Simulation summary

Formula	Symmetry	Case	Functional	Remark	Result	expt.
ScGaN2	C2/m	-	DFT (r2SCAN)	without LO-TO splitting	highest-frequency Γ mode without LO–TO splitting 683 cm⁻¹	-
tetragonal ReAg8	#139	on the lattice of RePt8	DFT (PBEsol)	-	lowest optical phonon frequency at Γ (imaginary shown as negative) 118.8 cm⁻¹	-
cubic Pd	#225	+1.6% uniaxial strain along [111], other dimensions held	DFT (r2SCAN)	-	bulk resistivity at room temperature 10 μΩ cm	unstrained Pd (Fm-3m): resistivity 10.8 μΩ cm (293 K)
monoclinic InGa2AlAsSb3	#8	-	PET-OMAD-S+D3(BJ) (machine-learned potential)	-	ΔH_f -0.1 eV/atom	-
orthorhombic Ga2AlBP4	#38	-4.5% uniaxial strain along [010], other dimensions held	DFT (LDA)	-	strain energy 24.83 meV/atom; σ (uniaxial, tension positive) -10.23 GPa	-
tetragonal Ta8Al	#139	+1% biaxial strain in the (001) plane	DFT (r2SCAN)	-	ε_⊥ (normal to the (001) plane) -1.324 %	-
trigonal TeAsBr	#156	-	DD-r²SCANH	-	calculated lowest direct band-gap energy E_dir 1.597 eV	-
CdO	Fm-3m	-2.4% uniaxial strain along [001], other dimensions held	DFT (PBEsol)	-	density of states N(E) averaged over approximately E_F ± 0.2 eV 0.171 states/eV per atom; mean Fermi speed 2.329 10⁵ m/s; strain energy 5.450 meV/atom; σ (uniaxial, tension positive) -5.930 GPa	-
tetragonal RuPdNi2Si8	#123	-	hybrid DFT (HSE06)	without LO-TO splitting	highest-frequency Γ mode without LO–TO splitting 429 cm⁻¹	-
monoclinic KAgB2O4	#8	-	DFT (r2SCAN)	-	highest Γ-point phonon frequency of the simulation cell 1276 cm⁻¹	-
tetragonal VPd3Cu2	#123	-	WC	-	density of states N(E) averaged over approximately E_F ± 0.2 eV 0.792 states/eV per atom	-
tetragonal Zr2AgAl	#139	-	PET-MAD-S 1.6 (machine-learned potential)	-	C44 81.42 GPa; polycrystalline Poisson's ratio ν (Hill average) 0.324; isotropic aggregate V_P 4.836 km/s; S-wave velocity of the polycrystalline material 2.469 km/s; Debye temperature (elastic) 306.4 K	-
N	P42/mnm	at 2 GPa	DD-RSH-CAM	-	calculated lowest direct band-gap energy E_dir 13.51 eV	N2 (Pa-3): optical gap 8.5 eV (film, 6 K, VUV absorption)
trigonal AgAlS2	#156	-	GLLB-SC	-	calculated VBM–CBM gap 3.1 eV	AgAlS2 (I-42d): band gap 3.19 eV (single crystal, 300 K, thermoreflectance)
trigonal YScAu2Ga2	#164	-	DFT (r2SCAN)	-	volume per atom 20 Å³ per atom	-
WC-type NbN	#187	-1% uniaxial strain along [11-20]	DFT (PBEsol)	-	density of states N(E) averaged over approximately E_F ± 0.2 eV 0.120 states/eV per atom; strain energy 1.869 meV/atom; σ (uniaxial, tension positive) -5.439 GPa	-
rhombohedral TaV2MoO6	#146	at 7.5 GPa	DFT (r2SCAN)	doubtful; without LO-TO splitting	highest-frequency Γ mode without LO–TO splitting 714 cm⁻¹	-
tetragonal LiSr2AgO4	#123	-1.5% uniaxial strain along [001]	hybrid DFT (HSE06)	without LO-TO splitting	highest-frequency Γ mode without LO–TO splitting 599 cm⁻¹	-
Au2Al2Se3Te	C2	at 2 GPa	PET-OMAD-S (machine-learned potential)	doubtful: it relaxed to a cell whose proportions differ from the given one's by over 8%	volume per atom 23 Å³ per atom	-
orthorhombic MgHgBeS3	#44	-4.5% biaxial strain in the (001) plane	HSEsol+SOC	-	calculated VBM–CBM gap 2.5 eV	-
trigonal CaCr2As2	#164	-	DFT (PBEsol)	not the ground state	C13 39.66 GPa; C33 108.3 GPa; C44 47.28 GPa; max. atomic spin moment m_s 3.075 μB; polycrystalline Poisson's ratio ν (Hill average) 0.250; isotropic aggregate V_P 4.587 km/s	-
orthorhombic Ni2CuIn3	#65	-	DFT (PBEsol)	-	density of states N(E) averaged over approximately E_F ± 0.2 eV 0.446 states/eV per atom; G_VRH 47.54 GPa; VRH Young's modulus 124.8 GPa; isotropically averaged Drude plasma energy 5.504 eV; mean ρ_0 × λ over crystal directions 11.71 10⁻¹⁶ Ω m²; polycrystalline Poisson's ratio ν (Hill average) 0.313	-
CuZn2Ga	Pmm2	-	PET-OMAD-S (machine-learned potential)	without LO-TO splitting	highest-frequency Γ mode without LO–TO splitting 220 cm⁻¹	-
tetragonal LiCu2PSe4	#121	-	HLE17	doubtful	hole effective mass (harmonic mean over directions) 0.453 m_e	-